formula, space group, method, remark, average volume per atom [A^3/atom], expt.
rhombohedral bismuth antimonide, "R3m, rhombohedral", PBEsol, -, 32, -
cubic elemental potassium, "Im-3m, cubic", PBEsol, -, 69, "volume = 71.77 Å³/atom (66 K, diffraction)"
rhombohedral ordered Cd0.5Zn0.5Se, "R3m, rhombohedral", Stillinger-Weber (force field), -, 25, -
monoclinic ZrSSe, "C2/m, monoclinic", r2SCAN+D3(BJ), -, 24, -
cubic BaTiO3, Pm-3m, PBEsol, -, 13, volume = 12.86 Å³/atom (diffraction)
tetragonal Ga3K2, "I4/mmm, tetragonal", vdW-DF-cx, -, 28, -
B4C, Cm, PBEsol, -, 7, -
hexagonal SnMgNa2, "P6_3/mmc, hexagonal", PET-OMAD-S (machine-learned potential), -, 27, "volume = 27.85 Å³/atom (293 K, diffraction)"
rorisite (CaFCl), -, r2SCAN, -, 17, volume = 17.23 Å³/atom (diffraction)
cubic NbLi3S4, "P-43m, cubic", SCAN, -, 28, -
trigonal Sn5SiGe6, "P31m, trigonal", GFN1-xTB (tight binding), -, 27, -
In3Sb2P, I-4m2, PBE, -, 33, -
α-RbC2N3, -, PET-MAD-S 1.6 (machine-learned potential), -, 18, volume = 18.06 Å³/atom (diffraction)
monoclinic BAl3N4, "Cm, monoclinic", PBE, -, 9, -
triclinic Ga6In6AsP2Sb9, "P1, triclinic", PET-MAD-S 1.6+D3(BJ) (machine-learned potential), -, 29, -
GeSnO4, Cmmm, PBE, -, 11, -
alpha-caesium chloride, -, LDA, -, 31, volume = 35.04 Å³/atom (diffraction)
SnSiGe2, Pm, r2SCAN, -, 25, -
monoclinic diantimony trisulfide, "C2/m, monoclinic", PBE+D3(BJ), -, 24, "Sb2S3 (Pnma): volume = 24.38 Å³/atom (293 K, diffraction)"
orthorhombic SnPbHg2, "Cmmm, orthorhombic", PBEsol, -, 26, -
monoclinic PtPd3Ge4, "Pm, monoclinic", SevenNet-l3i5 (machine-learned potential), -, 17, -
rhombohedral Al2InLuO6, "R3, rhombohedral", PBEsol, -, 10, -
SnGeW2O10, Pm, PBE, -, 18, -
trigonal Mg3ICl5, "P31m, trigonal", PET-OMAD-S+D3(BJ) (machine-learned potential), -, 23, -
rhombohedral ordered Al0.5Ga0.5F3, "R-3, rhombohedral", PET-MAD-S 1.6 (machine-learned potential), -, 11, -
orthorhombic Mo2NbTi, "Imm2, orthorhombic", PBE, -, 16, -
anti-ThCr2Si2-type BiLa2O2, -, PBE, -, 24, -
monoclinic Ga2AlInAs3Sb, "Cm, monoclinic", r2SCAN, -, 26, -
monoclinic Re4KRbAs4, "C2/m, monoclinic", PET-OMat-S (machine-learned potential), doubtful: it relaxed to a cell whose proportions differ from the given one's by over 8%, 23, -
Cd3ZnS2Se2, Cm, PET-OMAD-S (machine-learned potential), -, 25, -
2H-CuInO2, P63/mmc, LDA, -, 13, CuInO2 (R-3m): volume = 13.60 Å³/atom (diffraction)
GeSiO4, C2221, MACE-MPA-0 (machine-learned potential), -, 16, -